Computed values

| Formula | Space group | System | Method | Remark | Volume per atom [Å^3/atom] | measured |
|---|---|---|---|---|---|---|
| BaSb₂Al₂O₇ | R32, no. 155 | uniaxial strain ε = -2.4% along [112̄0] | PET-OMat-S (machine-learned potential) | - | 17.7 | - |
| Pd₃W | I4/mmm, no. 139 | - | r2SCAN+SOC | - | 14.8 | - |
| Al₃GaN₃As | P3m1, no. 156 | - | DFT-PBEsol | - | 13.1 | - |
| CaReF6 | R-3 | +1% biaxial strain in the (11-20) plane | DFT-PBEsol | - | 18.4 | - |
| ZnGeS₂ | P3m1, no. 156 | - | DFT (LDA) | - | 19.2 | - |
| NaRbTeCl₆ | P312, no. 149 | - | PET-MAD-S 1.6 (machine-learned potential) | - | 33.6 | - |
| Ba2LaRuO6 | P-1 | +0.5% biaxial strain in the (100) plane | r2SCAN+rVV10 | not the ground state | 15.6 | unstrained Ba2LaRuO6 (P-1): volume 15.59 Å³/atom (diffraction) |
| Hf₂WS₅Te | P3m1, no. 156 | - | r2SCAN+D3(BJ) | - | 21.4 | - |
| RbF₂ | I4/mmm, no. 139 | - | DFT-r2SCAN | - | 18.7 | - |
| Cd₃BaO₄ | Cmmm, no. 65 | - | DFT-HSE06 | - | 18.1 | - |
| MgScZr2 | P4mm | - | DFT-r2SCAN | - | 23.3 | - |
| LaIrAl | P-62m | - | DFT-r2SCAN | - | 21.0 | - |